Calculated properties

With r2SCAN, we obtain for Lu3AlO6 (R-3) an atomic volume of 12.4 A^3/atom.
Calculations on NbH3As2O9 (No. 9) with r2SCAN yield an atomic volume of 11.7 A^3/atom.
With r2SCAN, we obtain for Cd4PtPr (No. 63) an atomic volume of 23.2 A^3/atom.
With r2SCAN, we obtain for half-Heusler CdLiSb an atomic volume of 24.9 A^3/atom.
With r2SCAN+rVV10, we obtain for SnTlF5 (No. 83) an atomic volume of 17.8 A^3/atom.
With r2SCAN+rVV10, we obtain for TaSe2Cl2 (C2/m) an atomic volume of 23.2 A^3/atom.
Calculations on MoRe2Se4 (P-1) with r2SCAN+rVV10 yield an atomic volume of 21.1 A^3/atom.
With r2SCAN+rVV10, we obtain for Mg5SrSb2As2 (No. 164) an atomic volume of 25.3 A^3/atom.
Calculations on Na4AuCd (I422) with PBEsol yield an atomic volume of 26.8 A^3/atom.
Calculations on Sr3OI3Br (No. 2) with r2SCAN+rVV10 yield an atomic volume of 34.2 A^3/atom.
With r2SCAN+rVV10, we obtain for LuCuAl (P-62m) an atomic volume of 17.7 A^3/atom.
Calculations on InZrPd2 (No. 225) with r2SCAN yield an atomic volume of 17.8 A^3/atom.
With r2SCAN, we obtain for Pr2Hf2O7 (Fd-3m) an atomic volume of 14.0 A^3/atom.
Calculations on Mo3ScC4 (No. 221) with PBE yield an atomic volume of 10.6 A^3/atom.
With r2SCAN, we obtain for rock-salt LuTe an atomic volume of 27.3 A^3/atom. When it is measured, the volume is 26.48 Å³/atom (diffraction).
With PBE, we obtain for CsBiSn2O6 (P4/mmm) an atomic volume of 18.4 A^3/atom.
Calculations on wolframite-type NbScO4 (No. 13) with r2SCAN yield an atomic volume of 11.6 A^3/atom.
Calculations on PdCs2P2 (No. 63) with r2SCAN+rVV10 yield an atomic volume of 29.8 A^3/atom.
With r2SCAN, we obtain for FrGaSi2O6 (C2221) an atomic volume of 17.1 A^3/atom.
Calculations on Pt2KS3 (No. 166) with r2SCAN+rVV10 yield an atomic volume of 22.5 A^3/atom. Experiment gives Pt2KS3 (R-3m) a volume of 22.63 Å³/atom (diffraction).
With HSE06+D3, we obtain for Ba5O4(OH)2 (P-3m1) an atomic volume of 18.4 A^3/atom.
With r2SCAN, we obtain for TlHg2Sm2K (No. 123) an atomic volume of 29.9 A^3/atom.
With r2SCAN, we obtain for 3R-LiTiS2 (R-3m) an atomic volume of 16.2 A^3/atom. In experiments on LiTiS2 (P-3m1), the volume is 16.03 Å³/atom (diffraction).
Calculations on VTl3S4 (No. 217) with r2SCAN+rVV10 yield an atomic volume of 26.4 A^3/atom. In the lab, it shows a volume of 26.41 Å³/atom (diffraction).
With r2SCAN, we obtain for CrAsO4 (No. 65) an atomic volume of 9.5 A^3/atom.
With PBEsol, we obtain for In4Pd3 (No. 123) an atomic volume of 18.9 A^3/atom.
With r2SCAN+rVV10, we obtain for NaMgAs (P4/nmm) an atomic volume of 22.6 A^3/atom. Experimentally, it has a volume of 23.26 Å³/atom (diffraction).
With r2SCAN, we obtain for GaZrRu2 (No. 225) an atomic volume of 15.4 A^3/atom.
With r2SCAN+rVV10, we obtain for Mg2CuIBr4 (No. 11) an atomic volume of 26.7 A^3/atom.
With PBEsol, we obtain for PtIrTc (No. 63) an atomic volume of 14.3 A^3/atom.
With r2SCAN, we obtain for Ir4BaAs12 (No. 204) an atomic volume of 19.0 A^3/atom.
Calculations on LiBH4 (P213) with r2SCAN yield an atomic volume of 8.0 A^3/atom.